{"formula": "rutile TiO2", "sg": "P42/mnm", "xc": "PBE", "remark": "without LO-TO splitting", "highest zone-center phonon frequency [cm-1]": 769, "measured": "highest zone-centre phonon = 826 cm⁻¹ (rutile, Raman)"}
{"formula": "BaLi2S2", "sg": "P-3m1", "xc": "PBEsol", "remark": "without LO-TO splitting", "highest zone-center phonon frequency [cm-1]": 396}
{"formula": "In4N3As", "sg": "Pmm2", "case": "20 GPa", "xc": "PBEsol", "theoretical band gap [eV]": 0.00}
{"formula": "CoSi2", "sg": "P-3m1", "case": "4 GPa", "xc": "WC", "density of states within about 0.2 eV of the Fermi level [states/eV per atom]": 0.532, "mean Fermi velocity [10⁵ m/s]": 4.473}